First-principles data

AgAu (P$\bar{3}$m1) | GGA-PBEsol | mean density of states in a window of roughly ±0.2 eV centred on E$_F$: 0.288 states/eV per atom | average band velocity magnitude at E$_F$: 12.54 10⁵ m/s
Ba$_2$CuLiP$_2$ (P$\bar{6}$m2), (11$\bar{2}$0)-oriented surface, thickness t = 6.4 Å | r²SCAN+D3(BJ) | surface energy σ: 0.9 J/m²
BiBrMnSe$_2$, slab model of the (001) surface, thickness ≈ 13 Å | HSE (remark: not the ground state) | maximum local spin moment: 4.545 Bohr magnetons
Br$_5$Na$_3$Tl$_2$ (C2/m) | PET-MAD-S 1.6 (machine-learned potential) | average volume per atom: 31 Å³/atom
YPt2Cu2 (I4/mmm), neutral Pt-on-Cu antisite, 25-atom cell | r²SCAN | average nearest-neighbor outward relaxation at the defect site: 0.051 Å | maximum displacement of a host atom from its unrelaxed position: 0.115 Å
CdCl2-type CoCl2 (R-3m) | PBEsol+DMFT | calculated band gap E$_g$: 4.0 eV [expt.: optical gap = 3.35 eV (single crystal, charge-transfer absorption edge)]
RuPtCoAl$_3$ (P4mm, no. 99) | GGA-PBEsol | lattice constant a: 2.987 Å | cell parameter along the c axis: 8.683 Å | ρ: 9.348 g/cc | average distance from each atom to its closest neighbor: 2.524 Å | average nearest-neighbor distance around Ru (CN = 14): 2.722 Å
RbLi2F3 (I4/mmm), (100) surface, 3.8 Å film | GGA-PBEsol | surface energy σ: 0.4 J/m²